crystal & symmetry & case & measured & functional & result \\
\hline
monoclinic CdCa$_{2}$IBr$_{5}$ & Cm & +2.4% uniaxial strain along [010], other dimensions held & - & rVV10 & E(ε) − E(0) 2.455 meV per atom; axial stress under uniaxial loading (tensile positive) 0.980 GPa \\
orthorhombic V$_{6}$PbBa$_{2}$O$_{18}$ & C222 & - & - & HSE06 & theoretical density 4.254 g/cm³; average nearest-neighbor distance ⟨d$_{NN}$⟩ 1.781 angstrom; lattice constant a 8.362 angstrom; cell length b 12.69 angstrom; lattice parameter c 7.912 angstrom; average distance between Ba and its 8 nearest neighbours 2.833 angstrom \\
tetragonal Ga$_{3}$B$_{4}$P$_{7}$ & I-4m2 & - & - & HSE06 & lowest zone-center optical phonon frequency (negative if imaginary) 86.14 cm-1 \\
paramontroseite VO$_{2}$ & - & +2.4% biaxial strain in the (010) plane & VO2 (Pnma): a = 9.39, b = 2.93, c = 4.89 Å (diffraction, on the paper's own axes); unstrained VO2 (paramontroseite, orthorhombic, Pnma): density 4 g/cm³ & r2SCAN & lattice constant a 9.509 angstrom; cell length b 2.823 angstrom; lattice parameter c 4.923 angstrom; theoretical density 4.168 g/cm³; average nearest-neighbor distance ⟨d$_{NN}$⟩ 1.861 angstrom; min. O–1NN distance 1.859 angstrom \\